{"formula": "Bi2NiMn2O8", "sg": "C2/m, #12", "xc": "r2SCAN+U+rVV10", "remark": "the magnetic order is undecided", "largest atomic magnetic moment [μ_B]": 2.64, "saturation magnetization [T]": 0.00, "min(E_non-FM) − EFM [meV per magnetic atom]": -9}
{"formula": "Ca3(BO3)2", "sg": "R-3c", "xc": "PBEsol ΔSCF, scaled to measurement", "estimated energy of the first Ce³⁺ 4f–5d absorption band [eV]": 3.41}
{"formula": "AuSi7(P2O7)8", "sg": "P-1", "xc": "DFT-HSE06", "remark": "the magnetic order is undecided", "magnetic moment [Bohr magnetons per atom]": 0.01}
{"formula": "K2BeH4 (210) surface", "sg": "Pnma, #62", "xc": "DFT-r2SCAN", "E_surf [J m⁻²]": 0.31}
{"formula": "Pd5Sb3", "sg": "C2/c, #15", "xc": "DFT-r2SCAN", "magnetic moment [Bohr magnetons per atom]": 0.00}
{"formula": "Sr15Ti16N32", "sg": "P4mm, #99", "xc": "DFT-r2SCAN", "remark": "the magnetic order is undecided", "magnetic moment [Bohr magnetons per atom]": 0.01}
{"formula": "Ba3SnO5", "sg": "P4/mmm", "xc": "BEEF-vdW", "V/N [Å3/atom]": 18.4}
{"formula": "Cd2ZnTe2Se", "sg": "Cmc21, #36", "case": "neutral Cd vacancy defect (VCd)", "xc": "r2SCAN+rVV10", "ΔM_tot per vacancy [μ_B]": 0.00}
{"formula": "BaSrSb (112) surface", "sg": "I4/mmm, #139", "xc": "r2SCAN+rVV10", "E_surf [J m⁻²]": 0.62}
{"formula": "Mn4Fe3Ga2", "sg": "P-1, #2", "xc": "DFT-r2SCAN", "largest atomic magnetic moment [μ_B]": 3.53, "saturation magnetization [T]": 0.00, "spin polarization ratio at the Fermi energy (absolute value) [%]": 0.00, "min(E_non-FM) − EFM [meV per magnetic atom]": -6}
{"formula": "MgHgTe2", "sg": "R3m, #160", "xc": "the study of doping limits (r2SCAN+rVV10, against HSE06's band edges)", "n-type doping limit below the conduction band minimum [eV]": -0.29, "Fermi-level limit for hole doping, measured upward from the top of the valence band [eV]": 0.04}
{"formula": "InAlO2 (0001) surface", "sg": "R-3m, #166", "xc": "r2SCAN+rVV10", "work function Φ [eV]": 3.93}